Calculated properties

[PET-MAD-S 1.6 (machine-learned potential)] tetragonal Cd5S2Se2Te [I4mm] (remark: without LO-TO splitting): highest phonon wavenumber at q = 0 (without LO–TO splitting) = 262 cm⁻¹
[PBEsol] Mg2ZnO3 [I4/mmm], +1.6% biaxial strain in the (001) plane (remark: without LO-TO splitting): highest phonon wavenumber at q = 0 (without LO–TO splitting) = 563 cm⁻¹
[PBE] GaAlP2 [P-4m2], +1% biaxial strain in the (001) plane (remark: without LO-TO splitting): highest phonon wavenumber at q = 0 (without LO–TO splitting) = 419 cm⁻¹
[r2SCAN+D3(BJ)] tetragonal BiF5 [I4/m] (remark: without LO-TO splitting): highest phonon wavenumber at q = 0 (without LO–TO splitting) = 598 cm⁻¹; vs experiment: highest zone-centre phonon 618 cm⁻¹ (powder, 293 K, infrared spectroscopy)
[LDA] cubic ZnS, +2% biaxial strain in the (001) plane (remark: without LO-TO splitting): highest phonon wavenumber at q = 0 (without LO–TO splitting) = 286 cm⁻¹; vs experiment: unstrained ZnS (F-43m): highest zone-centre phonon 277.5 cm⁻¹ (16 K, Raman scattering)
[LDA] PbZnSe2, sheet, +4.5% biaxial strain in its plane (remark: without LO-TO splitting): highest phonon wavenumber at q = 0 (without LO–TO splitting) = 225 cm⁻¹
[PBEsol] AlTaO4 [Cmmm], at 9 GPa (remark: without LO-TO splitting): highest phonon wavenumber at q = 0 (without LO–TO splitting) = 886 cm⁻¹
[GFN1-xTB (tight binding)] hcp Cu (remark: without LO-TO splitting): highest phonon wavenumber at q = 0 (without LO–TO splitting) = 145 cm⁻¹
[MACE-MPA-0 (machine-learned potential)] rhombohedral Sc2InHf2N5 [R-3m] (remark: without LO-TO splitting): highest phonon wavenumber at q = 0 (without LO–TO splitting) = 595 cm⁻¹
[LDA] MoSeTe [P-6m2], +2% biaxial strain in the (0001) plane, other dimensions held (remark: without LO-TO splitting): highest phonon wavenumber at q = 0 (without LO–TO splitting) = 326 cm⁻¹
[PBE+D3(BJ)] In3GaTe2Se2 [P3m1] (remark: without LO-TO splitting): highest phonon wavenumber at q = 0 (without LO–TO splitting) = 238 cm⁻¹
[MACE-MPA-0 (machine-learned potential)] monoclinic HfTaVSi6 [P2] (remark: without LO-TO splitting): highest phonon wavenumber at q = 0 (without LO–TO splitting) = 385 cm⁻¹
[GFN1-xTB (tight binding)] rock salt AgBr, +1% biaxial strain in the (111) plane, other dimensions held (remark: without LO-TO splitting): highest phonon wavenumber at q = 0 (without LO–TO splitting) = 56 cm⁻¹; vs experiment: unstrained AgBr (Fm-3m): highest zone-centre phonon 79 cm⁻¹ (290 K, far-infrared reflection)
[PBE] cubic CaS [Fm-3m], on the lattice of CaSe (remark: without LO-TO splitting): highest phonon wavenumber at q = 0 (without LO–TO splitting) = 152 cm⁻¹; vs experiment: unstrained CaS (Fm-3m): highest zone-centre phonon 232 cm⁻¹ (infrared spectroscopy)
[PET-OMAD-S (machine-learned potential)] WCu [P4/mmm] (remark: without LO-TO splitting): highest phonon wavenumber at q = 0 (without LO–TO splitting) = 233 cm⁻¹
[SevenNet-0 (machine-learned potential)] orthorhombic NaLiTa2O6 [Amm2] (remark: without LO-TO splitting): highest phonon wavenumber at q = 0 (without LO–TO splitting) = 869 cm⁻¹
[PET-OMat-S (machine-learned potential)] trigonal Pb5Ge2Si5 [P3m1] (remark: without LO-TO splitting): highest phonon wavenumber at q = 0 (without LO–TO splitting) = 491 cm⁻¹
[PBE] PbSrNb2O6 [I-42m] (remark: without LO-TO splitting): highest phonon wavenumber at q = 0 (without LO–TO splitting) = 695 cm⁻¹
[PBE+D3(BJ)] trigonal HfSSe [P3m1], +1.5% shear strain between [0001] and [1-100] (remark: without LO-TO splitting): highest phonon wavenumber at q = 0 (without LO–TO splitting) = 304 cm⁻¹
[PET-MAD-S 1.6 (machine-learned potential)] tetragonal WSi2, -3.6% uniaxial strain along [001], other dimensions held (remark: without LO-TO splitting): highest phonon wavenumber at q = 0 (without LO–TO splitting) = 501 cm⁻¹; vs experiment: WSi2 (I4/mmm): highest zone-centre phonon 450 cm⁻¹ (film, Raman scattering)
[PBE+D3(BJ)] GaAlAs2 [P3m1], -1.6% biaxial strain in the (0001) plane (remark: without LO-TO splitting): highest phonon wavenumber at q = 0 (without LO–TO splitting) = 370 cm⁻¹
[PBE] trigonal Al3P2As [P3m1], +2.4% biaxial strain in the (0001) plane (remark: without LO-TO splitting): highest phonon wavenumber at q = 0 (without LO–TO splitting) = 418 cm⁻¹
[PBEsol] cubic LiMgAuSn [F-43m] (remark: without LO-TO splitting): highest phonon wavenumber at q = 0 (without LO–TO splitting) = 303 cm⁻¹
[r²SCAN] CsI [Fm-3m] (remark: without LO-TO splitting): highest phonon wavenumber at q = 0 (without LO–TO splitting) = 62 cm⁻¹; vs experiment: CsI (Pm-3m): highest zone-centre phonon 63.7 cm⁻¹ (give or take 1.7)
[rigid-ion Morse (force field)] rhombohedral ZnGeO3 [R-3], on the lattice of ZnSnO3 (remark: without LO-TO splitting): highest phonon wavenumber at q = 0 (without LO–TO splitting) = 774 cm⁻¹
[EAM (force field)] tetragonal Fe12Pt3Pd [I4/mmm] (remark: without LO-TO splitting): highest phonon wavenumber at q = 0 (without LO–TO splitting) = 265 cm⁻¹
[MACE-MPA-0 (machine-learned potential)] cubic Ni7Pd [Fm-3m] (remark: without LO-TO splitting): highest phonon wavenumber at q = 0 (without LO–TO splitting) = 286 cm⁻¹
[PBE] rhombohedral LiBiO3 [R-3c] (remark: without LO-TO splitting): highest phonon wavenumber at q = 0 (without LO–TO splitting) = 585 cm⁻¹
[PBEsol] tetragonal K2NiCl4 [P4/mmm] (remark: without LO-TO splitting): highest phonon wavenumber at q = 0 (without LO–TO splitting) = 371 cm⁻¹
[PET-OMat-S (machine-learned potential)] trigonal Al3P2Sb [P3m1] (remark: without LO-TO splitting): highest phonon wavenumber at q = 0 (without LO–TO splitting) = 417 cm⁻¹
[PBE] fluorite CdF2, +2.4% biaxial strain in the (111) plane, other dimensions held (remark: without LO-TO splitting): highest phonon wavenumber at q = 0 (without LO–TO splitting) = 265 cm⁻¹; vs experiment: unstrained CdF2 (Fm-3m): highest zone-centre phonon 315 cm⁻¹ (300 K, Raman scattering)
[LDA] hexagonal-diamond Ge (remark: without LO-TO splitting): highest phonon wavenumber at q = 0 (without LO–TO splitting) = 294 cm⁻¹; vs experiment: highest zone-centre phonon 299 cm⁻¹ (4-layer polytype, powder, Raman)